zinc germanium dinitride (space group No. 160) / MACE-MPA-0 (machine-learned potential) (remark: without LO-TO splitting) / highest optical phonon frequency at Γ 712 cm^-1 [observed: ZnGeN2 (Pna21): highest zone-centre phonon = 785.9 cm⁻¹ (single crystal, polarized micro-Raman)]
BiSbSe3 (space group Cm) / PET-MAD-S 1.6+D3(BJ) (machine-learned potential) / wavenumber of the lowest-lying optical phonon at the Brillouin zone centre (negative if imaginary) 43.60 cm^-1